{"formula": "W3Ag", "sg": "P2/m", "case": "under uniaxial strain of -3% in the [010] direction, other dimensions fixed", "xc": "DFT (PBE)", "mean distance to the nearest neighbour [Å]": 2.701, "shortest distance from Ag to its first shell of neighbours [Å]": 2.701, "longest distance from Ag to its first shell of neighbours [Å]": 3.257}
{"formula": "β-tin", "sg": "I4_1/amd", "xc": "GFN1-xTB (tight binding)", "volume [Å³/atom]": 22.2, "experiment": "volume = 27.05 Å³/atom (diffraction)"}
{"formula": "MgNi2V2O8", "sg": "P2_1/c", "xc": "PBE+U", "net magnetic moment [μB/atom]": 0.31}
{"formula": "titanium monosilicide", "sg": "Cmmm", "case": "[010] axis strained uniaxially by +1%", "xc": "DFT (PBE)", "volume [Å³/atom]": 14.7}
{"formula": "CeRuPO", "sg": "P4/nmm", "case": "at 5 gigapascals", "xc": "DFT-LDA", "net magnetic moment [μB/atom]": 0.10, "experiment": "CeRuPO (tetragonal ZrCuSiAs type, P4/nmm) at ambient pressure: saturation moment per atom = 0.3 μB (single crystal, in a saturating field, in the basal plane, magnetization)"}
{"formula": "ordered Sn0.5Si0.5O2", "sg": "Pc", "xc": "GLLB-SC", "mean electron effective mass [m_e]": 0.65}
{"formula": "ordered Hf0.5Zr0.5GeO4", "sg": "P2", "case": "(100)-plane biaxial strain: +1%, cell clamped out of plane", "xc": "PET-MAD-S 1.6 (machine-learned potential)", "energy relative to the unstrained cell [meV/atom]": 3.071, "mean in-plane stress, positive in tension [GPa]": 3.960}
{"formula": "strontium selenide", "sg": "Fm-3m", "xc": "PBE+D3(BJ)", "hole mass (harmonic mean over directions) [m_e]": 0.409}
{"formula": "TaW3S6Te2", "sg": "P3m1", "case": "under uniaxial strain of +1.5% in the [1-100] direction, other dimensions fixed", "xc": "PBE+D3(BJ)", "remark": "doubtful", "density of states within about 0.4 eV of the Fermi level [states/eV per atom]": 0.254}
{"formula": "wurtzite-derived magnesium germanium nitride", "case": "[001] axis strained uniaxially by +0.75%", "xc": "DFT (PBEsol)", "lattice constant a [Å]": 5.493, "lattice constant b [Å]": 6.605, "lattice constant c [Å]": 5.213, "density [g/cm³]": 4.388, "mean distance to the nearest neighbour [Å]": 1.915, "shortest distance from Ge to its first shell of neighbours [Å]": 1.855, "experiment": "MgGeN2 (Pna21): a = 5.502, b = 6.625, c = 5.184 Å (293 K, powder XRD, on the paper's own axes); unstrained MgGeN2 (Pna21): density = 4.41 g/cm³ (X-ray density, X-ray powder diffraction)"}
{"formula": "ordered BaZr0.5Ti0.5O3", "sg": "P4/mmm", "case": "[001] axis strained uniaxially by +1%", "xc": "rigid-ion Morse (force field)", "volume [Å³/atom]": 13.8}
{"formula": "Ba2BiVO6", "sg": "P4/mmm", "xc": "PET-OMat-S (machine-learned potential)", "lowest optical phonon at the zone centre (negative if imaginary) [cm⁻¹]": -280.0}
{"formula": "M′-type neodymium tantalate", "case": "(010) biaxial strain, ε = -1%", "xc": "DFT (PBEsol)", "volume [Å³/atom]": 12.8, "experiment": "unstrained NdTaO4 (C2/c): volume = 13.06 Å³/atom (diffraction)"}
{"formula": "HfZrMo2Si2", "sg": "Pmc21", "xc": "DFT-LDA", "density of states within about 0.4 eV of the Fermi level [states/eV per atom]": 0.480}
{"formula": "HfNb2MoSi4", "sg": "Pmmm", "case": "at 10 gigapascals", "xc": "PET-OMAD-S (machine-learned potential)", "volume [Å³/atom]": 14.7}
{"formula": "monoclinic HfO2", "sg": "P21/c", "case": "+2% uniaxial strain along [010], other dimensions held", "xc": "DFT (PBE)", "mean distance to the nearest neighbour [Å]": 2.107, "shortest distance from O to its first shell of neighbours [Å]": 2.072}
{"formula": "GaAlN2", "sg": "R3m", "xc": "DFT (PBEsol)", "density [g/cm³]": 4.737, "mean distance to the nearest neighbour [Å]": 1.905, "lattice constant a [Å]": 3.139, "lattice constant c [Å]": 15.38, "mean distance from the N site to its 4 nearest neighbours [Å]": 1.922}
{"formula": "SrLaCuO4", "sg": "Cmmm", "case": "(001) biaxial strain, ε = -1.6%", "xc": "r2SCAN meta-GGA", "lattice constant a [Å]": 5.332, "lattice constant b [Å]": 12.40, "lattice constant c [Å]": 5.487, "density [g/cm³]": 6.484, "mean distance to the nearest neighbour [Å]": 2.093, "shortest distance from La to its first shell of neighbours [Å]": 2.323}
{"formula": "SnSi3O8", "sg": "P2/m", "case": "+0.75% uniaxial strain along [001]", "xc": "r2SCAN meta-GGA", "mean electron effective mass [m_e]": 0.45}
{"formula": "ordered W0.5Mo0.5Te2", "sg": "P-6m2", "xc": "rev-vdW-DF2", "lattice constant a [Å]": 3.550, "lattice constant c [Å]": 14.11, "density [g/cm³]": 8.521, "mean distance to the nearest neighbour [Å]": 2.741, "shortest distance from Mo to its first shell of neighbours [Å]": 2.738, "longest distance from Mo to its first shell of neighbours [Å]": 2.738}
{"formula": "GeTiO4", "sg": "P-42_1m", "xc": "DFT (PBE)", "calculated band gap [eV]": 1.46}
{"formula": "Mn3Ni3Sn2", "sg": "Pm", "case": "under uniaxial strain of +2.4% in the [100] direction, other dimensions fixed", "xc": "DFT (PBE)", "net magnetic moment [μB/atom]": 0.56, "experiment": "unstrained Ni1.5Mn1.5Sn (alloy, Fm-3m): saturation moment per atom = 1 μB (3 K, SQUID M(H) extrapolated from 7 T to zero field)"}
{"formula": "K2Ge2CS", "sg": "P3m1", "xc": "DFT (PBE)", "density of states within about 0.2 eV of the Fermi level [states/eV per atom]": 0.711}
{"formula": "Na5NiSO2", "sg": "P4/mmm", "xc": "DFT (PBEsol)", "remark": "doubtful: the average over energy may be far from the value at the Fermi level itself, and can even change the other way", "density of states within about 0.2 eV of the Fermi level [states/eV per atom]": 0.611}
{"formula": "Pb3Ge5S3Se5", "case": "sheet", "xc": "HSEsol", "remark": "doubtful", "ionization energy [eV]": 5.49}
{"formula": "CuPt-ordered In0.5Ga0.5P", "sg": "R3m", "case": "[0001] axis strained uniaxially by +0.5%", "xc": "DFT (PBEsol)", "mean electron effective mass [m_e]": 0.08, "experiment": "In0.5Ga0.5P (partially ordered, R3m): electron mass = 0.08 m_e (film, from linear shift of interface free-electron to acceptor line in GaAs/In0.5Ga0.5P heterostructure, magneto-photoluminescence)"}
{"formula": "Zr2CrB2", "sg": "P4/mbm", "case": "ferromagnetically ordered", "xc": "SCAN", "density of states within about 0.2 eV of the Fermi level [states/eV per atom]": 0.622, "spin polarisation near the Fermi level [%]": -67.38, "largest spin moment on one atom [μB]": 2.012}
{"formula": "tetragonal germanium dioxide", "case": "at 16 gigapascals", "xc": "DFT (PBE)", "static dielectric constant": 12.8, "experiment": "GeO2 (P42/mnm) at ambient pressure: static permittivity = 14.5 (single crystal, in the basal plane, infrared reflectance)"}
{"formula": "α-quartz BeF2", "sg": "P3121", "case": "+0.75% biaxial strain in the (0001) plane", "xc": "MACE-MPA-0+D3(BJ) (machine-learned potential)", "lowest optical phonon at the zone centre (negative if imaginary) [cm⁻¹]": 89.16}
{"formula": "zirconia", "sg": "P4_2/nmc", "case": "at 2.5 gigapascals", "xc": "r2SCAN meta-GGA", "volume [Å³/atom]": 11.2, "experiment": "ZrO2 (P42/nmc) at ambient pressure: volume = 11.16 Å³/atom (diffraction)"}
{"formula": "ZrW2", "sg": "Fd-3m", "xc": "PW91+SOC", "density of states within about 0.2 eV of the Fermi level [states/eV per atom]": 0.540}
{"formula": "bcc antimony", "xc": "DFT-LDA", "remark": "doubtful", "density of states within about 0.4 eV of the Fermi level [states/eV per atom]": 0.603}